Calculated properties

Calculations on LuFe2SiC in Cmcm with GGA-PBE yield a V/N of 12.7 A^3/atom.
Calculations on In3Al3NSb5 in Pm with GGA-PBEsol yield a V/N of 27.4 A^3/atom.
With LDA, we obtain for NiCo5Pd2 in P3m1 ((0001) in-plane biaxial strain of +1.5%) a V/N of 11.5 A^3/atom.
Calculations on WC-type niobium mononitride ((0001) in-plane biaxial strain of -3%) with GGA-PBE yield a V/N of 10.4 A^3/atom. When unstrained NbN (P-6m2) is measured, the volume is 10.44 Å³/atom (diffraction).
Calculations on RbNaH4N2 in Pm (P = 3 GPa) with PET-OMat-S (machine-learned potential) yield a V/N of 12.3 A^3/atom.
With GGA-PBE, we obtain for ScTaO4 (scandium orthotantalate) in P-4m2 (P = 4.5 GPa) a V/N of 10.4 A^3/atom.
With LDA, we obtain for PbSiC2 in R3m a V/N of 13.9 A^3/atom.
With optB88-vdW, we obtain for ZrSn3S8 in C2/m (under uniaxial strain of -0.5% in the [010] direction) a V/N of 23.4 A^3/atom.
With SevenNet-0+D3(BJ) (machine-learned potential), we obtain for TiO2 (titania) in P3221 a V/N of 16.8 A^3/atom. Measurements on TiO2 (P42/mnm) find a volume of 10.41 Å³/atom (diffraction).
Calculations on Cd5HgZn2Se8 in P3m1 (under uniaxial strain of -1% in the [0001] direction) with Stillinger-Weber (force field) yield a V/N of 26.2 A^3/atom.
Calculations on Cd4ZnSe4Te in R3m (-2% uniaxial strain along [0001]) with GGA-PBE yield a V/N of 29.5 A^3/atom.
Calculations on half-Heusler LuNiBi in F-43m with r²SCAN yield a V/N of 21.5 A^3/atom.
Calculations on In2NP in P-4m2 with MACE-MPA-0 (machine-learned potential) yield a V/N of 20.5 A^3/atom.
With GGA-PBE, we obtain for PbSiGe2 in P3m1 ((0001) in-plane biaxial strain of -0.75%) a V/N of 26.8 A^3/atom.
With GGA-PBEsol, we obtain for LiGaTe2 (lithium gallium ditelluride) in R3m a V/N of 29.1 A^3/atom.
With GGA-PBEsol, we obtain for MgZnAl4S8 in F-43m a V/N of 18.2 A^3/atom.
Calculations on Mo2SSe3 in P3m1 with r2SCAN+D3(BJ) yield a V/N of 19.8 A^3/atom.
Calculations on CaTiNP in R3m with GGA-PBE yield a V/N of 15.1 A^3/atom.
With PET-OMat-S+D3(BJ) (machine-learned potential), we obtain for HfSiC2 in R3m (P = 3 GPa) a V/N of 12.8 A^3/atom.
Calculations on AlSb (aluminium antimonide) with GGA-PBE yield a V/N of 30.2 A^3/atom. Experimentally, AlSb (F-43m) has a volume of 28.86 Å³/atom (diffraction).
With PET-MAD-S 1.6 (machine-learned potential), we obtain for TaNbSb2 in Imm2 a V/N of 21.4 A^3/atom.
Calculations on WMoS4 in P-6m2 with MACE-MPA-0+D3(BJ) (machine-learned potential) yield a V/N of 17.9 A^3/atom.
With GGA-PBE, we obtain for Au (gold) in Im-3m a V/N of 18.3 A^3/atom. Measurements on Au (Fm-3m) find a volume of 16.88 Å³/atom (293 K, diffraction).
Calculations on TiSi3O8 in C2/m with rigid-ion Morse (force field) yield a V/N of 8.9 A^3/atom.